Compound	Symmetry	Case	expt.	Theory	Volume [Å³/atom]
BN	P63/mmc	-	BN (F-43m): volume 5.91 Å³/atom (diffraction)	MS2	5
In$_{3}$GaN$_{4}$	P3m1	+1% isotropic strain within the (0001) plane	-	GFN1-xTB (tight binding)	16